r²SCAN predicts that Fe$_{64}$PtSi$_{63}$ [Pm$\bar{3}$m] has a volume of 10.2 Å³/atom.
RPBE gives CsZnTl$_{4}$(031) [Immm] (remark: perhaps lowered by a distortion) a surface energy of 0.07 J/m2.
r²SCAN predicts that LiPdSi [P63/mmc] has a density of 5.75 g/cm³, an energy above competing phases of 42 meV/atom, a cohesive energy of 3.98 eV/atom and a states at Fermi level of 0.29 per eV per atom.
r2SCAN, against HSE06's band edges predicts that Br in an interstitial position (Br$_\text{i}$) in Sr$_{2}$Zr$_{7}$O$_{16}$ [R$\bar{3}$] has a defect's donor level, below the conduction-band bottom of 4.02 eV, a defect's acceptor level, above the valence-band top of 1.79 eV and a defect's deepest level, from the nearer band edge of 1.79 eV.
r2SCAN+rVV10 gives Sc$_{2}$GeTe$_{4}$(001) [C2/m] a surface energy of 0.39 J/m2.
the study of a defect (r2SCAN, against HSE06's band edges) gives S in an interstitial position (S$_\text{i}$) in clinoenstatite (MgSiO$_{3}$) [P2$_{1}$/c] a defect's formation energy in mid-gap, under the growth that favours it of 4.99 eV and an interstitial's formation energy in mid-gap, from its element of 4.99 eV.
r²SCAN gives Ba$_{2}$Bi$_{2}$O$_{5}$ [P2$_{1}$/c] a density of 7.56 g/cm³, an energy above competing phases of -21 meV/atom and a cohesive energy of 4.63 eV/atom.
r²SCAN gives Dy$_{2}$Ir$_{2}$Zn(101) [Immm] a work function of 3.10 eV.
r²SCAN gives NdPt [Cmcm] a volume of 24.1 Å³/atom. Experiment gives NdPt (Cmcm) a volume of 23.51 Å³/atom (diffraction).
r²SCAN predicts that Mg$_{8}$Cd$_{8}$OTe$_{8}$Se$_{7}$ [P1] has an electronic permittivity by r2SCAN of 5.92.
r2SCAN+rVV10 predicts that GeSiS$_{4}$(100) [I$\bar{4}$] has a surface energy of 0.62 J/m2.
r2SCAN+rVV10 gives Hg8Cd7CrTe8S8 [P1] (remark: the magnetic order is undecided) a largest atomic moment of 3.44 μB, a magnetisation of 0.05 T and a lead of parallel spins over the best other order of 1 meV per magnetic atom.
HSE gives Pb$_{7}$Ti$_{8}$GeO$_{32}$ [Fmm2] a theoretical band gap of 2.72 eV.
r²SCAN predicts that Y$_{3}$RhGa$_{3}$ [C2/m] has a shear modulus of 44 GPa and a Young's modulus of 113 GPa.
optB86b-vdW predicts that Sr2PdGa [R3m] has a formation energy of -0.54 eV/atom.
r²SCAN gives Ti$_{2}$TcAl [Fm$\bar{3}$m] a volume of 15.3 Å³/atom.